Simulation summary

| crystal | symmetry | system | method | remark | result | experimental value |
|---|---|---|---|---|---|---|
| tetragonal TbCo2B2 | #139 | - | MACE-MPA-0 (machine-learned potential) | not the ground state | mean atomic volume 11.9 Å³/atom | - |
| monoclinic SiO2 | #5 | - | non-SCC DFTB (tight binding) | - | mean atomic volume 14.2 Å³/atom | SiO2 (P3221): volume = 12.55 Å³/atom (diffraction) |
| orthorhombic WO3 | #57 | - | WC | - | theoretical energy gap 0.90 eV | WO3 (phase not stated): band gap = 2.8 eV (orthorhombic) |
| Sr2CdSn3 | Cm | - | DFT (PBEsol) | - | wavenumber of the lowest-lying optical phonon at the Brillouin zone centre (negative if imaginary) 53.68 cm-1; electron-phonon coupling strength λ 0.497; electron mean free path (EMFP) at room temperature 4.359 nm | - |
| monoclinic Li2MgHfSe4 | #10 | - | r²SCAN+rVV10 | doubtful: it includes the strain energy of another functional's geometry | formation enthalpy -1.50 eV/atom | - |
| orthorhombic Sc2Se2Te | #71 | +0.5% (100) biaxial strain | r²SCAN+rVV10 | - | theoretical minimum direct band gap 1.557 eV | - |
| tetragonal Ba2Cu2CoO2Se2 | #139 | - | hybrid DFT (HSE06) | - | maximum site-projected spin moment 2.421 μB | - |
| monoclinic Y3ScHf4Ag4 | #8 | - | DFT (r2SCAN) | - | electronic density of states near the Fermi level (within about 0.4 eV) 0.781 states/eV per atom; maximum zone-centre phonon frequency ω_max of the modelled cell 205.9 cm-1; mixing energy relative to ScHfAg and YHfAg in the Cmcm structure 9.279 meV atom⁻¹ | - |
| trigonal CsNaMoCl6 | #149 | +2.4% (0001) biaxial strain | MACE-MPA-0 (machine-learned potential) | - | wavenumber of the lowest-lying optical phonon at the Brillouin zone centre (negative if imaginary) 26.63 cm-1 | - |
| Ta2Nb | P4/nmm | - | DFT-LDA | - | formation enthalpy 0.00 eV/atom | - |
| trigonal CsYHgF6 | #149 | +2% strain along the [0001] axis, no transverse cell relaxation | HSE06+BSE | - | binding energy E_bind of the lowest momentum-direct exciton 2.314 eV; lowest bright exciton energy 3.783 eV; real part of the complex refractive index at 589 nm with excitonic effects 1.539 | - |
| rhombohedral ordered In0.8Ga0.2N | #166 | - | r²SCAN+D3(BJ) | - | theoretical minimum direct band gap 0.817 eV | In0.8Ga0.2N (alloy, P63mc): band gap = 0.98 eV (film, 10 K, photoluminescence) |